Computed values

With r2SCAN meta-GGA, we obtain for cubic perovskite AgNiF₃ in Pm3̄m a mass per unit volume of 6.08 g/cm3, a decomposition energy (negative if stable) of 17 meV per atom and a cohesion energy of 3.84 eV per atom.
Calculations on TlSe-type InGaSe₂ in I4/mcm with DFT (PBE) yield a formation energy from the elements of -0.50 eV per atom.
Calculations on Hf4 Ni7 Sn6 in Im3̄m with DFT (PBE) yield a magnetization M of 0.00 μB/atom.
With r²SCAN+U+rVV10, we obtain for Cl6 Co1 Cs2 V1 in P3̄m1 a formation energy from the elements of -1.81 eV per atom.
Calculations on Bi1 Pd6 Pm1 in Fm3̄m with DFT (PBEsol) (remark: 4f moments left out) yield a magnetization M of 0.00 μB/atom.
With r2SCAN meta-GGA, we obtain for TiIr in P4/mmm a formation energy from the elements of -0.93 eV per atom.
Calculations on In1 Li1 Sn1 in P6₃mc with r2SCAN meta-GGA yield a mass per unit volume of 5.37 g/cm3, a decomposition energy (negative if stable) of 34 meV per atom, a cohesion energy of 2.68 eV per atom and a density of states at the Fermi level of 0.07 per eV per atom.
Calculations on Cu1 Hf1 Pt1 in Cmcm (compare: elements) with RPBE yield a V_RPBE of 17.18 Å³ per atom and a RPBE formation energy of -0.765 eV per atom.
Calculations on ferroelectric LiNbO3 in R3c with HSE06 hybrid DFT yield a theoretical lowest direct bandgap of 5.10 eV. Experimentally, it has a smallest direct gap of 3.9 eV (single crystal, 298 K, direct transition).
With r2SCAN meta-GGA, we obtain for B4 Lu1 W2 in Immm a volume of 10.4 Å³ per atom.
Calculations on CuS₂ (copper disulphide) in P4̄2₁m with r²SCAN+rVV10 yield a volume of 18.1 Å³ per atom. Measurements on CuS2 (P21) find a volume of 15.50 Å³/atom (293 K, diffraction).
With r²SCAN+U, we obtain for Fe3TiO6 in P1 a formation energy from the elements of -2.13 eV per atom.
With r2SCAN meta-GGA, we obtain for Ni3TeO6 in Pc a formation energy from the elements of -1.14 eV per atom. In experiments on Ni3TeO6 (R3), the formation enthalpy is -1265 kJ/mol (powder, 298 K, transpiration vapour pressure).
Calculations on O4 Pb1 Ta1 in I4̄2d with r²SCAN+rVV10 yield a formation energy from the elements of -2.03 eV per atom.
Calculations on Eu3 H2 O4 in R3̄m with DFT (PBE) yield a highest magnetic moment on any atom of 6.65 Bohr magnetons, a saturation magnetisation μ_0M_s of 1.91 T, a magnitude of the spin polarisation P at the Fermi energy of 100 % and an energy of the lowest non-ferromagnetic order relative to the ferromagnetic state of 1 meV per magnetic atom.
Calculations on Fe3 O3 S2 Sr2 in Pbam with r2SCAN meta-GGA yield a highest magnetic moment on any atom of 3.20 Bohr magnetons, a saturation magnetisation μ_0M_s of 0.00 T and an energy of the lowest non-ferromagnetic order relative to the ferromagnetic state of -60 meV per magnetic atom. Experimentally, it has an ordered moment of 3.75 μB (for Fe, 2 K, neutron powder diffraction).